Simulation summary

According to SCAN, ordered Cd0.5Mg0.5Se0.5Te0.5 in Pmn2_1, orthorhombic (in the HgMgSeTe lattice) has an electron effective mass m* of 0.15 mₑ.
At the DFT-PBEsol level, Sc3HfCo4 in Pmmm, orthorhombic (-1.5% (001) biaxial strain) shows a unit-cell edge length a of 3.048 Å, a b-axis length of 4.295 Å, a c of 8.842 Å, a density ρ of 7.877 g cm⁻³, a nearest-neighbor distance averaged over all atoms of 2.634 Å and a shortest Hf–neighbor distance in the first coordination shell of 2.633 Å.
At the PET-MAD-S 1.6 (machine-learned potential) level, NbS (niobium monosulfide) in I4_1md, tetragonal shows a Voigt–Reuss–Hill shear modulus of 65.98 GPa, a modulus of elasticity (Hill average) of 175.7 GPa, a ΔE relative to the NiAs-type structure of -2.14 meV atom⁻¹, a Poisson's ratio ν_H in the Hill approximation of 0.331, a v_L (polycrystal) of 6.296 km/s and a polycrystalline transverse sound velocity of 3.162 km/s.
According to DFT (r2SCAN), NbMnPd6 in P4/mmm, tetragonal (P = 10 GPa) has a compression modulus of 235 GPa.
At the r2SCAN+SOC level, InSbS3 in P3m1 (remark: doubtful: it includes the strain energy of another functional's geometry) shows a formation energy from the elements of -0.50 eV atom⁻¹.
According to r2SCAN+rVV10, Cr3AlN2 in P6_3/mmc, hexagonal has a formation energy from the elements of -0.54 eV atom⁻¹.
At the SCAN+rVV10 level, InAu3O6 in P-1 shows a volume per atom of 13.4 Å^3/atom.
According to SevenNet-0 (machine-learned potential), Mg2Hg3Zn2Se7 in R3m, rhombohedral has a Voigt–Reuss–Hill shear modulus of 13.59 GPa, a modulus of elasticity (Hill average) of 37.06 GPa, an elastic modulus C11 of 66.92 GPa, an elastic modulus C12 of 33.63 GPa, an elastic modulus C13 of 31.73 GPa and an elastic modulus C33 of 79.91 GPa.
According to hybrid DFT (HSE06), epsilon-iron monosilicide has a calculated lowest direct band-gap energy E_dir of 1.516 eV, a Voigt–Reuss–Hill shear modulus of 185.9 GPa, a modulus of elasticity (Hill average) of 449.6 GPa, an elastic modulus C11 of 481.0 GPa, an elastic modulus C12 of 146.4 GPa and an elastic modulus C44 of 199.4 GPa. In the lab, it shows a smallest direct gap of 0.08 eV (single crystal, 4.2 K, infrared reflectivity and THz spectroscopy), a shear modulus of 116.5 GPa (ultrasonic interferometry with synchrotron X-rays), a Young's modulus of 312 GPa (polycrystal, 273 K, flexural resonance), a C11 of 316.7 GPa (single crystal, 300 K), a C12 of 112.9 GPa (single crystal, 292.8 K, ultrasonic pulse-echo) and a C44 of 125.2 GPa (single crystal, 300 K).
According to r2SCAN+D3(BJ), Au4Ag2Cd3 in C2/m, monoclinic (-2.4% (010) biaxial strain) (remark: doubtful) has an elastic strain energy of 10.40 meV atom⁻¹.
At the MGGAC level, YRu3AlSb in P-6m2, hexagonal shows a net magnetic moment μ of 0.23 μB/atom.
At the MACE-MPA-0+D3(BJ) (machine-learned potential) level, ordered Sr0.5Ca0.5Bi2O4 in Cm, monoclinic shows a volume per atom of 17.8 Å^3/atom.